Calculated properties

Experimentally, unstrained GeSe (orthorhombic layered, Pnma) has a smallest direct gap of 1.21 eV (300 K, photoreflectance). Within LMBJ, α-germanium selenide (under biaxial strain of +3% in the (001) plane, other dimensions fixed) is found to have a computed min. direct gap of 1.427 eV. Experimentally, V2C (Pbcn) has a volume of 10.99 Å³/atom (diffraction). Within DFT-PBEsol, V2C (divanadium carbide) (P-3m1, No. 164) is found to have a cell volume per atom of 11 Å³ per atom. Within DFT-r2SCAN, Sc3TiO (Pm-3m) (remark: not the ground state) is found to have a magnetic moment of 0.7 μ_B/atom. When unstrained WO3 (P21/c) is measured, the smallest direct gap is 3.5 eV (direct optical gap, photoelectrochemical). Within HSE06@PBE, WO3 (tungsten trioxide) (P-42_1m, No. 113) (applied [110]–[001] shear of +4.5%) is found to have a computed min. direct gap of 2.814 eV. Within HSE06+D3, Ge2S3H2 (R-3, No. 148) (+1.5% (0001) biaxial strain) is found to have a computed bandgap of 3.7 eV. InAlS2 (R3m, No. 160) (in the ScInS2 lattice) was studied in DFT (LDA) (remark: doubtful: a control may not isolate what it is meant to, or may not be quite as described), where its computed min. direct gap equals 1.306 eV. Within DFT-r2SCAN, GaCu8 (I4/mmm, No. 139) is found to have an elastic constant C33 of 189.1 GPa, an elastic constant C44 of 82.70 GPa, a polycrystalline Poisson's ratio ν (Hill average) of 0.357, a polycrystalline longitudinal elastic wave velocity vl of 4.959 km s⁻¹, a vt (polycrystal) of 2.341 km s⁻¹ and a Debye temperature from elastic wave velocities of 345.0 K. Li14P2N6O3 (P-3, No. 147) (+2.4% (0001) biaxial strain) was studied in PET-OMat-S (machine-learned potential), where its strain energy per atom equals 5.758 meV per atom and its mean in-plane stress (negative in compression) equals 4.049 GPa. ZrRbBr3 (P6_3/mmc, No. 194) (in the RbTiBr3 lattice) was studied in r2SCAN+SOC, where its density of states within about 0.2 eV of the Fermi energy equals 0.517 states/eV per atom. RbAuF6 (R-3m) was studied in optB88-vdW, where its hole conductivity effective mass (directional harmonic mean) equals 3.823 mₑ. Ga2Al4P5As (Cm) (+3% biaxial strain in the (001) plane, other dimensions held) was studied in DFT (LDA), where its me* equals 0.37 mₑ. InPd6V (P4/mmm, No. 123) was studied in WC, where its density of states within about 0.2 eV of the Fermi energy equals 0.595 states/eV per atom, its degree of spin polarisation around EF equals 45.01 % and its highest spin moment of any atom equals 0.659 μB. Ag2ClI (P3m1, No. 156) (+1% [11-20] uniaxial strain) was studied in DFT-HSE06, where its computed min. direct gap equals 1.649 eV. Within MGGAC, Al2SSe2 (I41md) (-3.6% uniaxial strain along [110]) is found to have a computed min. direct gap of 3.738 eV. Within rev-vdW-DF2, SnO (I4/m) (-1.2% biaxial strain in the (100) plane) (remark: doubtful) is found to have a me* of 0.60 mₑ. Within DFT-PBEsol, Pb3BeTe3S (R3m, No. 160) is found to have a hole conductivity effective mass (directional harmonic mean) of 0.335 mₑ.